Within hybrid DFT (HSE06), Ga₆InAs₆Sb (space group Cm) is found to have a computed widest band gap in the vicinity of the Fermi level of 0.287 eV and a computed highest occupied to lowest unoccupied eigenvalue gap of 0.287 eV.
Within r2SCAN+SOC, a Hf_Nb center (site 1 of 2) in RhNb (space group P2/m) (1/12 substitution) (remark: doubtful: the cells may differ in a second way, such as a distortion that only some of them made, so their differences needn't come from the stated change) is found to have a D(E) averaged from about 0.4 eV below to about 0.4 eV above EF of 0.784 states/eV per atom.
A Te_Se center in CuY₄SeS₂ (space group P2/m) (1/4 substitution) was studied in DFT (r2SCAN), where its a-axis length equals 6.973 Å, its b lattice parameter equals 3.926 Å, its lattice constant c equals 7.011 Å, its ⟨dNN⟩ (dopant site, 6-fold coordination) equals 2.980 Å and its lattice volume change on a per-atom basis equals 1.490 %.
Within DFT (r2SCAN), a Sn_Ga center in Ga₆Ge₅ (space group R3̄c) (1/36 substitution) is found to have an a-axis length of 11.56 Å, a lattice constant c of 11.62 Å, a ⟨dNN⟩ (dopant site, 5-fold coordination) of 2.750 Å and a lattice volume change on a per-atom basis of 1.347 %.
Within hybrid DFT (HSE06), a Cr_Mn center in RhIrMnTa (space group I4̄m2) (1/8 substitution) (remark: doubtful: it relaxed to a cell whose proportions differ from the given one's by over 8%) is found to have a D(E) averaged from about 0.4 eV below to about 0.4 eV above EF of 0.302 states/eV per atom, a spin polarization P close to the Fermi level of -13.90 %, a total magnetization of the cell of 0.260 Bohr magnetons and a largest atomic spin magnetic moment of 4.358 Bohr magnetons.
A Vac_Pd (q = 0) center (site 1 of 3) in AlZn₃Pd₄Sr₂ (space group P4̄m2) (30-atom host supercell) was studied in DFT (PBEsol), where its D(E) averaged from about 0.4 eV below to about 0.4 eV above EF equals 0.398 states/eV per atom.
Within hybrid DFT (HSE06), ordered CaAl₀.₇₅Ga₀.₂₅AsO (space group Cm) is found to have a formation energy from the elements of -1.90 eV atom⁻¹.
Within HSE12, Rh₅NbMg₄(1 1 0) (space group P4/mmm) (8.8-Å-thick slab) (remark: doubtful: it includes the strain energy of another functional's geometry) is found to have a specific surface energy of 1.79 J/m².
L12 Cu₃Au(3 1 1) (6.7-Å-thick slab) was studied in WC (remark: doubtful: it includes the strain energy of another functional's geometry), where its specific surface energy equals 1.64 J/m².
Nb₂TaTiN₄ (space group P4mm) was studied in hybrid DFT (HSE06), where its computed band-gap energy equals 0.00 eV.
RbCo2Se2 (space group I4/mmm) was studied in DFT (LDA), where its D(E) averaged from about 0.4 eV below to about 0.4 eV above EF equals 0.945 states/eV per atom, its spin polarization P close to the Fermi level equals 18.63 % and its largest atomic spin magnetic moment equals 0.685 Bohr magnetons. In the lab, it shows an ordered moment of 0.59 μB (single crystal, for Co, SQUID-VSM magnetisation).
Within DFT (PBEsol), a neutral P-on-Se antisite (site 4 of 4) in KTiPSe5 (space group P-1) (32-atom cell) is found to have a computed widest band gap in the vicinity of the Fermi level of 0.270 eV and a computed highest occupied to lowest unoccupied eigenvalue gap of 0.270 eV.
Within DFT (PBEsol), ordered CaS₀.₈Se₀.₂ (space group C2/m) is found to have a formation energy from the elements of -2.19 eV atom⁻¹.
Within hybrid DFT (HSE06), the (100) surface of Y2Ge5 (space group Pmmn) (5.8 Å film) (remark: doubtful: it includes the strain energy of another functional's geometry) is found to have a specific surface energy of 1.12 J/m².
Within DD-r2SCANH, HfGeSi₂O₈ (space group Cmm2) is found to have a computed widest band gap in the vicinity of the Fermi level of 6.032 eV and a computed highest occupied to lowest unoccupied eigenvalue gap of 6.032 eV.
Ga₃V₂NbF₁₈ (space group P1̄) was studied in DFT (r2SCAN) (remark: doubtful), where its electron effective mass equals 2.44 m_0.